First-principles data

ZrCoNi5Si6 in Cmm2; PBEsol; volume: 12.0 Å³/atom
Fe₂TlSe₂ in #139; PBEsol; volume: 19.5 Å³/atom
Fe₃Co₂Ni₃ in #99; EAM (force field); volume: 11.2 Å³/atom
Ni₇GaAs₂ in #139; r2SCAN+rVV10; volume: 12.2 Å³/atom
SnPtS₂Se₂ in #8; rVV10; volume: 23.1 Å³/atom
Ti₆SiC₂ in #174; MACE-MPA-0 (machine-learned potential); volume: 12.6 Å³/atom
Pb4Sn4SeS5Te2 in Fmm2; r2SCAN; volume: 28.6 Å³/atom
BiSbGe₂O₇ in #5; SG4; volume: 14.3 Å³/atom
perovskite barium hafnium sulfide; PET-OMat-S (machine-learned potential); volume: 24.9 Å³/atom
CdHg2S3 in Cmc21; Stillinger-Weber (force field); volume: 25.0 Å³/atom
Ca7PbO4Po4 in I-42m; PET-MAD-S 1.6 (machine-learned potential); volume: 24.4 Å³/atom
aluminium selenide in #156; rVV10; volume: 23.8 Å³/atom [observed: Al2Se3 (Cc): volume 24.63 Å³/atom (diffraction)]